Calculated properties

With M06-SX, we obtain for KSbSn in #156 a calculated band gap of 0.69 eV. Experiment gives KSbSn (P63mc) an optical gap of 0.54 eV (from a Tauc plot for an indirect gap, at an unstated temperature, by diffuse reflectance).

Calculations on AlInS3 in #161 ([0001] axis strained uniaxially by -4.5%) with r2SCAN yield a calculated band gap of 2.27 eV.

With HSE06, we obtain for Cd2MgO3 in #71 a calculated band gap of 1.75 eV.

With HSE06, we obtain for AlAs3In2 in #20 a calculated band gap of 1.15 eV.

Calculations on AgAl3As2Se2 in #115 with HSE06 yield a calculated band gap of 2.06 eV.

Calculations on Hf2TaSe4Te2 in P3m1 with vdW-DF-cx yield a calculated band gap of 0.00 eV.

With HSE06, we obtain for hexagonal GeO2 (under +4.5% shear between [1-100] and [11-20]) a calculated band gap of 5.42 eV. When unstrained GeO2 (hexagonal, quartz type, P3121) is measured, the band gap is 6.6 eV.

With GAM, we obtain for AuIr2Ta in #71 a calculated band gap of 0.00 eV.

Calculations on AlMoSi in #43 (lattice parameters set to TaAlSi values) with HSE12s+SOC yield a calculated band gap of 0.00 eV.

With LAK, we obtain for TiSeTe in F-43m a calculated band gap of 0.00 eV.

With HSE06, we obtain for BiF6Li in #149 a calculated band gap of 5.30 eV.

Calculations on As3MoTaW in #146 (lattice parameters set to TaWMoP3 values) with HSE06 yield a calculated band gap of 0.00 eV.

With HSE06, we obtain for Ge11Sn3 in #160 a calculated band gap of 0.00 eV.

Calculations on CaO6V2 in #12 with GW (G0W0 from r²SCAN) yield a calculated band gap of 5.06 eV.

With revTPSS, we obtain for orthorhombic perovskite KNbO3 (ε_biax = +1.2% in the (001) plane) a calculated band gap of 2.11 eV.

With evGW@r²SCAN, we obtain for Cl2GaO2Tl in #15 a calculated band gap of 3.64 eV.